Al2PAs (space group P-4m2)
functional: PET-OMAD-S+D3(BJ) (machine-learned potential)
volume per atom: 21.1 A^3/atom

IrNi7Si8 (space group Cm), +3% biaxial (001) strain at constant perpendicular cell length
functional: GGA-PBEsol
mean nearest-neighbor separation: 2.319 Å
minimum first-shell distance around Ir: 2.371 Å
first-shell Ir bond distance (max.): 2.795 Å

Li4C2PN3 (space group Amm2), uniaxially strained by +1.2% along [001]
functional: GGA-PBEsol
lattice parameter a: 5.660 Å
cell parameter along the b axis: 5.600 Å
c-axis lattice parameter: 9.075 Å
density: 1.441 g/cm³
mean nearest-neighbor separation: 1.609 Å
minimum first-shell distance around C: 1.218 Å

wurtzite copper monoiodide, uniaxially strained by +1.6% along [0001]
functional: GGA-PBE
remark: without LO-TO splitting
ω_max(Γ): 130 cm-1
experiment: unstrained CuI (F-43m): highest zone-centre phonon = 133 cm⁻¹ (single crystal, 80 K, Raman)

Hf2Ta2NbC5 (space group R-3m), biaxial ε∥ = +1%, (0001) plane
functional: GGA-PBE
average DOS within approximately ±0.2 eV of the Fermi level: 0.255 states/eV per atom
energy difference ΔE with respect to the unstrained lattice: 4.313 meV per atom
average in-plane normal stress (+ tensile, − compressive): 5.898 GPa

Ba2ZrSnO6 (space group Fm-3m)
functional: r²SCAN
density: 6.655 g/cm³
mean nearest-neighbor separation: 2.251 Å
lattice parameter a: 8.337 Å
mean distance between the tin site and the 6 closest atoms: 2.074 Å

Al4TeSeS2, sheet
functional: GGA-PBEsol
remark: doubtful
EA: 3.98 eV

Sc2GaAlN4 (space group Pmm2)
functional: PET-MAD-S 1.6 (machine-learned potential)
lowest optical phonon frequency at Γ (imaginary shown as negative): -213.7 cm-1